compound  symmetry  system  experiment  theory  calculated band gap E$_g$ [eV]
Sc4TiIn5  P4/mmm  (110) surface, 8.8 Å film  -  GGA-PBEsol  0.00
Ti4FeRh  P4/mmm  -  -  HSE  0.00
PdCoGe$_2$Si$_2$  R3m  (11$\bar{2}$0)-oriented surface, 4.0 Å film  -  HSEsol  0.00
Pd$_3$Te$_4$  C2/m  -  Pd1.5Te2 (alloy): band gap = 0 eV (a metal, no gap)  HSE  0.00
AuLa$_4$Br$_5$  C2/m  (010)-oriented surface, 8.1 Å film  -  HSEsol  0.00
Pd$_2$PTe$_3$  P$\bar{3}$m1  -  -  HSE  0.00
CdCa$_2$As$_2$  Cmc2$_1$  (100)-oriented surface, 8.6 Å film  bulk CdCa2As2 (Cmc21): band gap = 1.0 eV (UV/vis absorption)  HSEsol  1.05
ScY$_2$Mg  P4mm  (110)-oriented surface, 14.9 Å film  -  HSE  0.00
Ga$_2$PdMn  P4/mmm  -  -  GGA-PBEsol  0.00
FeAl5  Pmma  (001) surface, 13.9 Å film  -  OFR2  0.00
RhNaS$_2$  P$\bar{3}$m1  (11$\bar{2}$0)-oriented surface, 7.2 Å film  -  GGA-PBEsol  0.34
Ga$_2$Ni$_4$VZr  P4/mmm  -  -  r²SCAN  0.00